DFT results

Task: estimate the DFT-PBE result for the NiFe (11-20) surface in P-6m2, no. 187 (6.3 Å thick layer).
Answer: mean NN distance 2.442 Å, film thickness t from the outermost nuclear positions 4.967 Å and minimum nearest-neighbour distance 2.433 Å

Q: What does DFT-PBEsol give for Sn<sub>4</sub>S<sub>4</sub>SeTe<sub>3</sub> in Cm, no. 8?
A: The cell parameter a is 12.88 Å, the b is 8.147 Å and the lattice parameter c is 7.366 Å.

Task: estimate the PET-OMat-S (machine-learned potential) result for the IrPd<sub>2</sub>NiGe<sub>2</sub> (001) surface in P-4m2, no. 115 (19.3 Å thick layer).
Answer: surface formation energy 1.08 J/m²

Task: estimate the DFT-PBE result for the rutile VO<sub>2</sub> (100) surface (6.9 Å thick layer).
Answer: D(E) averaged from about 0.2 eV below to about 0.2 eV above E<sub>F</sub> 0.415 states/eV per atom, spin polarization ratio near the Fermi energy 95.54 % and maximum spin magnetic moment on a single atom 1.485 Bohr magnetons

Q: What does DFT-PBE give for In<sub>2</sub>CO in P3m1, no. 156 (remark: without LO-TO splitting)?
A: The top zone-centre optical mode is 508 cm⁻¹.

Task: estimate the DFT-PBEsol result for a neutral titanium vacancy (site 1 of 2) in ZrTi<sub>4</sub>N<sub>5</sub> in C2/m, no. 12 (30 atoms per supercell, pure elements as reference).
Answer: formation energy 3.37 eV

Q: What does DFT-r2SCAN give for Rb4Pd3Ni3S8 in C2?
A: The cell parameter a is 5.878 Å, the b is 27.28 Å and the lattice parameter c is 6.035 Å.

Task: estimate the PBE+D3(BJ) result for a substitutional antimony impurity at the sulfur site (next to 3 Nb) in NbSnS<sub>4</sub> in P-3m1, no. 164 (dopant: Sb, 25%).
Answer: D(E) averaged from about 0.4 eV below to about 0.4 eV above E<sub>F</sub> 0.372 states/eV per atom

Measurements on undoped LiBr (Fm-3m) find a band gap of 7.9 eV.
Q: What does DFT-r2SCAN give for a neutral bromine vacancy in rock-salt LiBr (54-atom host supercell)?
A: The calculated maximum gap around the Fermi energy is 3.572 eV and the calculated E<sub>gap</sub> (HOMO-LUMO) is 0.852 eV.

Task: estimate the DFT-PBE result for Ni<sub>2</sub>GeSi in P2<sub>1</sub>/m, no. 11 (remark: doubtful: it includes the strain energy of another functional's geometry).
Answer: enthalpy of formation -0.39 eV/atom

Q: What does vdW-DF-C09 give for a neutral zinc vacancy (site 2 of 3) in MgHgZn<sub>3</sub>S<sub>5</sub> in Cm, no. 8 (30 atoms per supercell, pure elements as reference) (remark: doubtful: it includes the strain energy of another functional's geometry)?
A: The formation energy is 4.32 eV.

Task: estimate the DFT (LDA) result for Ti<sub>2</sub>FeCo in P4/mmm, no. 123 (remark: doubtful: it includes the strain energy of another functional's geometry).
Answer: enthalpy of formation -0.44 eV/atom

Task: estimate the DFT-PBEsol result for a neutral carbon vacancy in Hf<sub>2</sub>CN in R-3m, no. 166 (32 atoms per supercell, pure elements as reference).
Answer: formation energy 1.75 eV

Q: What does DFT-PBE give for the Ta<sub>2</sub>Ga<sub>3</sub> (100) surface in P4/m, no. 83 (22.4 Å thick layer)?
A: The electron work function is 4.17 eV.

Q: What does DFT-PBE give for NaLiSe in F-43m, no. 216?
A: The harmonic average of the effective mass of holes over crystal directions is 0.710 m₀, the polycrystalline shear modulus in the Voigt-Reuss-Hill approximation is 11.45 GPa, the polycrystalline Young's modulus (Hill) is 30.21 GPa, the elastic tensor component C<sub>11</sub> is 52.29 GPa and the elastic tensor component C<sub>12</sub> is 15.56 GPa.

Task: estimate the DFT-PBEsol result for In<sub>2</sub>GaAs<sub>3</sub> in I-4m2, no. 119.
Answer: calculated E<sub>gap</sub> (HOMO-LUMO) 0.000 eV

Q: What does DFT-PBE give for Hf<sub>3</sub>TiO<sub>8</sub> in Immm, no. 71 (remark: doubtful: it includes the strain energy of another functional's geometry)?
A: The enthalpy of formation is -3.43 eV/atom.

Q: What does RPBE give for the Sc<sub>3</sub>In<sub>2</sub>N<sub>5</sub> (010) surface in Immm, no. 71 (6.9 Å thick layer) (remark: doubtful: it includes the strain energy of another functional's geometry)?
A: The surface formation energy is 0.64 J/m².

Q: What does DFT (LDA) give for a two-dimensional crystal of Janus SnSSe (N = 5 layers) (remark: doubtful)?
A: The IP is 6.57 eV.

Task: estimate the r²SCAN+rVV10 result for a neutral sulfur vacancy in PbS in P6<sub>3</sub>mc, no. 186 (supercell size: 36 atoms, chemical potential limit: Pb-rich) (remark: doubtful).
Answer: formation energy 1.01 eV

Task: estimate the PET-OMat-S+D3(BJ) (machine-learned potential) result for a neutral tungsten-on-molybdenum antisite defect (site 1 of 2) in WMo<sub>3</sub>Se<sub>8</sub> in P-6m2, no. 187 (48 atoms per supercell, pure elements as reference).
Answer: formation energy 0.39 eV

Task: estimate the DFT (LDA) result for a neutral aluminum self-interstitial in WZ AlAs (48-atom host supercell).
Answer: largest atomic shift in the host crystal 0.108 Å

Task: estimate the MACE-MPA-0 (machine-learned potential) result for the CoCuAl<sub>3</sub> (11-20) surface in P3m1, no. 156 (6.1 Å thick layer).
Answer: surface formation energy 1.46 J/m²

Task: estimate the DFT-PBE result for the W<sub>2</sub>MoSi<sub>6</sub> (001) surface in C222, no. 21 (6.6 Å thick layer).
Answer: electron work function 4.26 eV

Task: estimate the PBE+D3(BJ) result for a neutral sulfur vacancy (next to 3 Hf) in HfZrS<sub>4</sub> in P-3m1, no. 164 (24-atom simulation cell, +1.5% equibiaxial strain parallel to (0001)).
Answer: average outward movement of the atoms coordinating the defect site 0.078 Å and largest atomic shift in the host crystal 0.082 Å

Task: estimate the DFT-PBEsol result for Pb substituting for Bi in Bi2Al4O9 in Pbam (1 in 4).
Answer: substitutional energy 1.57 eV

Experiment gives InSe (layered, R3m) an electron affinity of 4.45 eV (few layers).
Q: What does HSE06+D3(BJ) give for a two-dimensional crystal of InSe in R3m, no. 160 (N = 3 layers)?
A: The CBM depth below vacuum is 4.36 eV.

In the lab, bulk TiO2 (anatase, I41/amd) shows a band gap of 3.2 eV (bulk value).
Task: estimate the DFT-PBEsol result for the (100) surface of anatase TiO2 in I41/amd (3.8 Å film).
Answer: calculated band gap 2.61 eV

Task: estimate the DFT-r2SCAN result for the (110) surface of tetragonal GeS2 in I-42d (9.8 Å film) (remark: doubtful: it includes the strain energy of another functional's geometry).
Answer: surface formation energy 0.59 J/m²

Q: What does DFT-PBE give for Ti4InC2Sb in P-6m2?
A: The D(E) averaged from about 0.2 eV below to about 0.2 eV above E<sub>F</sub> is 0.438 states/eV per atom.

Q: What does PBE+D3(BJ) give for a sheet of MnFeSeTe in Pmm2 (2 layers)?
A: The magnetic moment per atom is 0.93 μB/atom.

Q: What does PET-OMAD-S (machine-learned potential) give for Hf<sub>4</sub>NbC<sub>3</sub>N<sub>2</sub> in Imm2, no. 44?
A: The enthalpy of formation is -1.36 eV/atom.